| formula | space group | observed | theory | remark | result |
|---|---|---|---|---|---|
| TiNb2Pt | Ama2 | - | r2SCAN | metallic, and in good metals electrons carry most of the heat | carrier thermal conductivity at room temperature according to the Wiedemann–Franz law 17 W/m-K; bulk/shear modulus ratio 2.05; compressional wave velocity 5.65 km s⁻¹; transverse wave speed cT 3.07 km s⁻¹; mean acoustic wave velocity 3.43 km s⁻¹; θ_Debye 398 K; theoretical minimum κL 1.0 W/m-K |
| ScCuZnAl | F4̄3m, no. 216 | - | r2SCAN | metallic, and in good metals electrons carry most of the heat | carrier thermal conductivity at room temperature according to the Wiedemann–Franz law 74 W/m-K; bulk/shear modulus ratio 1.92; compressional wave velocity 5.77 km s⁻¹; transverse wave speed cT 3.20 km s⁻¹; mean acoustic wave velocity 3.56 km s⁻¹; θ_Debye 428 K; theoretical minimum κL 1.1 W/m-K |
| Ca₅Cu₂Ga | I4/mcm, no. 140 | - | r2SCAN | metallic, and in good metals electrons carry most of the heat | carrier thermal conductivity at room temperature according to the Wiedemann–Franz law 13 W/m-K; bulk/shear modulus ratio 2.06; compressional wave velocity 4.32 km s⁻¹; transverse wave speed cT 2.34 km s⁻¹; mean acoustic wave velocity 2.61 km s⁻¹; θ_Debye 258 K; theoretical minimum κL 0.55 W/m-K |
| Ta₃NbC₄ | Cmmm, no. 65 | - | r2SCAN | metallic, and in good metals electrons carry most of the heat | carrier thermal conductivity at room temperature according to the Wiedemann–Franz law 32 W/m-K; bulk/shear modulus ratio 1.46; compressional wave velocity 7.07 km s⁻¹; transverse wave speed cT 4.23 km s⁻¹; mean acoustic wave velocity 4.68 km s⁻¹; θ_Debye 624 K; theoretical minimum κL 1.7 W/m-K |
| V4InAlC2 | P-6m2 | - | r2SCAN | metallic, and in good metals electrons carry most of the heat | carrier thermal conductivity at room temperature according to the Wiedemann–Franz law 29 W/m-K; bulk/shear modulus ratio 1.38; compressional wave velocity 7.47 km s⁻¹; transverse wave speed cT 4.53 km s⁻¹; mean acoustic wave velocity 5.01 km s⁻¹; θ_Debye 642 K; theoretical minimum κL 1.7 W/m-K |
| NbGa | Cmcm, no. 63 | - | r2SCAN | metallic, and in good metals electrons carry most of the heat | carrier thermal conductivity at room temperature according to the Wiedemann–Franz law 33 W/m-K; bulk/shear modulus ratio 2.14; compressional wave velocity 5.77 km s⁻¹; transverse wave speed cT 3.09 km s⁻¹; mean acoustic wave velocity 3.46 km s⁻¹; θ_Debye 404 K; theoretical minimum κL 1.0 W/m-K |
| Sr₂ZnAl₃ | Cm, no. 8 | - | r2SCAN | metallic, and in good metals electrons carry most of the heat | carrier thermal conductivity LσT at room temperature calculated with PBEsol 21 W/m-K; bulk/shear modulus ratio 1.31; compressional wave velocity 5.03 km s⁻¹; transverse wave speed cT 3.09 km s⁻¹; mean acoustic wave velocity 3.41 km s⁻¹; θ_Debye 349 K; theoretical minimum κL 0.74 W/m-K |
| BaPtSn | P2₁3, no. 198 | - | r2SCAN | metallic, and in good metals electrons carry most of the heat | carrier thermal conductivity at room temperature according to the Wiedemann–Franz law 18 W/m-K; bulk/shear modulus ratio 3.25; compressional wave velocity 3.14 km s⁻¹; transverse wave speed cT 1.47 km s⁻¹; mean acoustic wave velocity 1.65 km s⁻¹; θ_Debye 158 K; theoretical minimum κL 0.35 W/m-K |
| antiperovskite SrPt₃P | - | Debye temperature 190 K (tetragonal distorted antiperovskite (antipolar), ceramic, calorimetric, specific heat in 9 T field) | r2SCAN | metallic, and in good metals electrons carry most of the heat | carrier thermal conductivity at room temperature according to the Wiedemann–Franz law 4.1 W/m-K; bulk/shear modulus ratio 2.44; compressional wave velocity 4.16 km s⁻¹; transverse wave speed cT 2.14 km s⁻¹; mean acoustic wave velocity 2.40 km s⁻¹; θ_Debye 270 K; theoretical minimum κL 0.67 W/m-K |
| NdTl3 | Pm-3m | - | r2SCAN | metallic, and in good metals electrons carry most of the heat | carrier thermal conductivity at room temperature according to the Wiedemann–Franz law 39 W/m-K; bulk/shear modulus ratio 2.59; compressional wave velocity 2.66 km s⁻¹; transverse wave speed cT 1.34 km s⁻¹; mean acoustic wave velocity 1.51 km s⁻¹; θ_Debye 148 K; theoretical minimum κL 0.33 W/m-K |
| Ti₂NbIn | P4/mmm, no. 123 | - | r2SCAN | metallic, and in good metals electrons carry most of the heat | carrier thermal conductivity at room temperature according to the Wiedemann–Franz law 18 W/m-K; bulk/shear modulus ratio 2.06; compressional wave velocity 5.08 km s⁻¹; transverse wave speed cT 2.76 km s⁻¹; mean acoustic wave velocity 3.07 km s⁻¹; θ_Debye 347 K; theoretical minimum κL 0.85 W/m-K |
| La₂Mg₄RhAg | Amm2, no. 38 | - | r2SCAN | metallic, and in good metals electrons carry most of the heat | carrier thermal conductivity at room temperature according to the Wiedemann–Franz law 15 W/m-K; bulk/shear modulus ratio 2.06; compressional wave velocity 4.01 km s⁻¹; transverse wave speed cT 2.17 km s⁻¹; mean acoustic wave velocity 2.43 km s⁻¹; θ_Debye 250 K; theoretical minimum κL 0.55 W/m-K |
| BaAl₂Ge₂ | I4/mmm, no. 139 | - | r2SCAN | metallic, and in good metals electrons carry most of the heat | carrier thermal conductivity at room temperature according to the Wiedemann–Franz law 8.7 W/m-K; bulk/shear modulus ratio 2.16; compressional wave velocity 4.20 km s⁻¹; transverse wave speed cT 2.25 km s⁻¹; mean acoustic wave velocity 2.51 km s⁻¹; θ_Debye 260 K; theoretical minimum κL 0.58 W/m-K |
| AlTi₄N₂S | P6̄m2, no. 187 | - | r2SCAN | metallic, and in good metals electrons carry most of the heat | carrier thermal conductivity at room temperature according to the Wiedemann–Franz law 21 W/m-K; bulk/shear modulus ratio 1.44; compressional wave velocity 8.52 km s⁻¹; transverse wave speed cT 5.12 km s⁻¹; mean acoustic wave velocity 5.66 km s⁻¹; θ_Debye 723 K; theoretical minimum κL 1.9 W/m-K |
| IrCuIn₄ | P4/mmm, no. 123 | - | r2SCAN | metallic, and in good metals electrons carry most of the heat | carrier thermal conductivity at room temperature according to the Wiedemann–Franz law 71 W/m-K; bulk/shear modulus ratio 2.87; compressional wave velocity 3.79 km s⁻¹; transverse wave speed cT 1.85 km s⁻¹; mean acoustic wave velocity 2.07 km s⁻¹; θ_Debye 223 K; theoretical minimum κL 0.54 W/m-K |
| NiZnSb | F-43m | - | r2SCAN | metallic, and in good metals electrons carry most of the heat | carrier thermal conductivity at room temperature according to the Wiedemann–Franz law 95 W/m-K; bulk/shear modulus ratio 2.72; compressional wave velocity 4.56 km s⁻¹; transverse wave speed cT 2.26 km s⁻¹; mean acoustic wave velocity 2.54 km s⁻¹; θ_Debye 295 K; theoretical minimum κL 0.77 W/m-K |
| Nb₃Au₂ | I4/mmm, no. 139 | - | r2SCAN | metallic, and in good metals electrons carry most of the heat | carrier thermal conductivity at room temperature according to the Wiedemann–Franz law 26 W/m-K; bulk/shear modulus ratio 4.63; compressional wave velocity 4.35 km s⁻¹; transverse wave speed cT 1.78 km s⁻¹; mean acoustic wave velocity 2.02 km s⁻¹; θ_Debye 231 K; theoretical minimum κL 0.65 W/m-K |
| hcp Cu | - | Cu (Fm-3m): longitudinal speed of sound 4660 m/s (sheet, grade M-1, acoustic wave velocities), transverse speed of sound 2300 m/s (298 K), mean speed of sound 2.612 km/s (Debye average of CRC Handbook measured speeds), Debye temperature 345 K (calorimetric) | r2SCAN | metallic, and in good metals electrons carry most of the heat | carrier thermal conductivity at room temperature according to the Wiedemann–Franz law 330 W/m-K; bulk/shear modulus ratio 2.96; compressional wave velocity 5.06 km s⁻¹; transverse wave speed cT 2.44 km s⁻¹; mean acoustic wave velocity 2.74 km s⁻¹; θ_Debye 363 K; theoretical minimum κL 1.1 W/m-K |
| YPd | Cmcm | - | r2SCAN | metallic, and in good metals electrons carry most of the heat | carrier thermal conductivity at room temperature according to the Wiedemann–Franz law 47 W/m-K; bulk/shear modulus ratio 3.20; compressional wave velocity 4.16 km s⁻¹; transverse wave speed cT 1.95 km s⁻¹; mean acoustic wave velocity 2.20 km s⁻¹; θ_Debye 232 K; theoretical minimum κL 0.57 W/m-K |
| SrTiPt2Al | I-4m2 | - | r2SCAN | metallic, and in good metals electrons carry most of the heat | carrier thermal conductivity at room temperature according to the Wiedemann–Franz law 9.2 W/m-K; bulk/shear modulus ratio 3.42; compressional wave velocity 4.02 km s⁻¹; transverse wave speed cT 1.84 km s⁻¹; mean acoustic wave velocity 2.07 km s⁻¹; θ_Debye 227 K; theoretical minimum κL 0.58 W/m-K |
| Pd7Ga3 | C2/m | - | r2SCAN | metallic, and in good metals electrons carry most of the heat | carrier thermal conductivity at room temperature according to the Wiedemann–Franz law 37 W/m-K; bulk/shear modulus ratio 3.05; compressional wave velocity 4.72 km s⁻¹; transverse wave speed cT 2.25 km s⁻¹; mean acoustic wave velocity 2.54 km s⁻¹; θ_Debye 309 K; theoretical minimum κL 0.86 W/m-K |
| ZrNiIr2 | P4/mmm | - | r2SCAN | metallic, and in good metals electrons carry most of the heat | carrier thermal conductivity at room temperature according to the Wiedemann–Franz law 58 W/m-K; bulk/shear modulus ratio 1.93; compressional wave velocity 5.31 km s⁻¹; transverse wave speed cT 2.94 km s⁻¹; mean acoustic wave velocity 3.28 km s⁻¹; θ_Debye 398 K; theoretical minimum κL 1.0 W/m-K |
| ScCuSi | P-62m | - | r2SCAN | metallic, and in good metals electrons carry most of the heat | carrier thermal conductivity at room temperature according to the Wiedemann–Franz law 25 W/m-K; bulk/shear modulus ratio 1.44; compressional wave velocity 6.87 km s⁻¹; transverse wave speed cT 4.13 km s⁻¹; mean acoustic wave velocity 4.56 km s⁻¹; θ_Debye 546 K; theoretical minimum κL 1.4 W/m-K |
| SrZnSn | P6₃/mmc, no. 194 | - | r2SCAN | metallic, and in good metals electrons carry most of the heat | Wiedemann-Franz electronic thermal conductivity κel at room temperature in PBEsol with spin-orbit coupling 10 W/m-K; bulk/shear modulus ratio 1.28; compressional wave velocity 4.06 km s⁻¹; transverse wave speed cT 2.51 km s⁻¹; mean acoustic wave velocity 2.77 km s⁻¹; θ_Debye 271 K; theoretical minimum κL 0.55 W/m-K |
| LaBiS | P4/nmm, no. 129 | - | r²SCAN+rVV10 | metallic, and in good metals electrons carry most of the heat | Wiedemann–Franz estimate of the electron thermal conductivity in r2SCAN at room temperature 50 W/m-K; bulk/shear modulus ratio 1.64; compressional wave velocity 4.05 km s⁻¹; transverse wave speed cT 2.35 km s⁻¹; mean acoustic wave velocity 2.61 km s⁻¹; θ_Debye 256 K; theoretical minimum κL 0.53 W/m-K |
| ScPt₇ | Fm3̄m, no. 225 | - | r2SCAN | metallic, and in good metals electrons carry most of the heat | carrier thermal conductivity at room temperature according to the Wiedemann–Franz law 54 W/m-K; bulk/shear modulus ratio 3.43; compressional wave velocity 4.22 km s⁻¹; transverse wave speed cT 1.93 km s⁻¹; mean acoustic wave velocity 2.18 km s⁻¹; θ_Debye 260 K; theoretical minimum κL 0.72 W/m-K |
| HfTaC₂ | R3̄m, no. 166 | - | r2SCAN | metallic, and in good metals electrons carry most of the heat | carrier thermal conductivity at room temperature according to the Wiedemann–Franz law 44 W/m-K; bulk/shear modulus ratio 1.33; compressional wave velocity 6.58 km s⁻¹; transverse wave speed cT 4.03 km s⁻¹; mean acoustic wave velocity 4.45 km s⁻¹; θ_Debye 583 K; theoretical minimum κL 1.6 W/m-K |
| La₄As₃ | I4̄3d, no. 220 | - | r²SCAN+rVV10 | metallic, and in good metals electrons carry most of the heat | Wiedemann–Franz estimate of the electron thermal conductivity in r2SCAN at room temperature 3.3 W/m-K; bulk/shear modulus ratio 2.01; compressional wave velocity 4.12 km s⁻¹; transverse wave speed cT 2.25 km s⁻¹; mean acoustic wave velocity 2.51 km s⁻¹; θ_Debye 247 K; theoretical minimum κL 0.52 W/m-K |
| TaCu2 | P6/mmm | - | r2SCAN | metallic, and in good metals electrons carry most of the heat | carrier thermal conductivity at room temperature according to the Wiedemann–Franz law 60 W/m-K; bulk/shear modulus ratio 2.18; compressional wave velocity 4.95 km s⁻¹; transverse wave speed cT 2.64 km s⁻¹; mean acoustic wave velocity 2.95 km s⁻¹; θ_Debye 369 K; theoretical minimum κL 1.0 W/m-K |
| CaCu₄Al | Cmmm, no. 65 | - | r2SCAN | metallic, and in good metals electrons carry most of the heat | carrier thermal conductivity at room temperature according to the Wiedemann–Franz law 87 W/m-K; bulk/shear modulus ratio 2.20; compressional wave velocity 5.20 km s⁻¹; transverse wave speed cT 2.77 km s⁻¹; mean acoustic wave velocity 3.09 km s⁻¹; θ_Debye 370 K; theoretical minimum κL 0.97 W/m-K |
| C1b MnNiSb | - | Debye temperature 312 K (bulk, from wave vector dependent scattering, inelastic neutron scattering) | r2SCAN | metallic, and in good metals electrons carry most of the heat | carrier thermal conductivity LσT at room temperature calculated with PBEsol 80 W/m-K; bulk/shear modulus ratio 1.97; compressional wave velocity 4.93 km s⁻¹; transverse wave speed cT 2.71 km s⁻¹; mean acoustic wave velocity 3.02 km s⁻¹; θ_Debye 350 K; theoretical minimum κL 0.87 W/m-K |
| ZrTiTe₄ | P2/m, no. 10 | - | r²SCAN+rVV10 | metallic, and in good metals electrons carry most of the heat | Wiedemann–Franz estimate of the electron thermal conductivity in r2SCAN at room temperature 4.8 W/m-K; bulk/shear modulus ratio 1.44; compressional wave velocity 3.00 km s⁻¹; transverse wave speed cT 1.80 km s⁻¹; mean acoustic wave velocity 1.99 km s⁻¹; θ_Debye 193 K; theoretical minimum κL 0.39 W/m-K |